DFT results

La2Pd [R-3m]; DFT-PBEsol; atomic volume: 29.7 Å³/atom
Ca3MgAg2 [P4/mmm]; PET-MAD-S 1.6 (machine-learned potential); atomic volume: 27.0 Å³/atom
ceria (CeO$_2$) [Fm$\bar{3}$m]; DFT-PBEsol; atomic volume: 13.1 Å³/atom [measured: volume = 13.19 Å³/atom (295 K, diffraction)]
Cu$_3$Ni$_4$Co [P1]; DFT-PBEsol; atomic volume: 10.7 Å³/atom
Pb$_2$Cd$_2$PAs$_3$ [C2]; BEEF-vdW; atomic volume: 31.1 Å³/atom
BiScO$_3$ [Pnma]; DFT-PBEsol; atomic volume: 12.9 Å³/atom [measured: BiScO3 (C2): volume = 13.73 Å³/atom (diffraction)]
CuNi$_5$ [P4/mmm]; DFT-PBEsol; atomic volume: 10.5 Å³/atom
Y4GaScN6 [C2/m]; PET-MAD-S 1.6 (machine-learned potential); atomic volume: 13.4 Å³/atom
Li$_4$Si$_2$Se$_3$S$_3$ [P1]; PET-OMAD-S (machine-learned potential); atomic volume: 20.8 Å³/atom
Cd$_2$Rb$_2$OS$_2$ [P$\bar{1}$]; hybrid DFT (HSE06); atomic volume: 25.8 Å³/atom
MgS [P6$_3$mc]; PET-OMat-S (machine-learned potential); atomic volume: 23.1 Å³/atom [measured: MgS (Fm-3m): volume = 17.61 Å³/atom (diffraction)]
Bi$_2$Ag$_3$K$_2$Fr [R$\bar{3}$m]; hybrid DFT (HSE06); atomic volume: 35.6 Å³/atom
MgPb5Cu4In4 [C2/m]; PET-OMat-S (machine-learned potential); atomic volume: 24.2 Å³/atom
Ir3Zn7 [C2/m]; MACE-MPA-0 (machine-learned potential); atomic volume: 14.1 Å³/atom
RhGe [Pnma]; PET-OMAD-S (machine-learned potential); atomic volume: 14.8 Å³/atom [measured: volume = 15.01 Å³/atom (diffraction)]
HfCl$_2$Br$_2$ [P2/c]; PET-MAD-S 1.6+D3(BJ) (machine-learned potential); atomic volume: 30.1 Å³/atom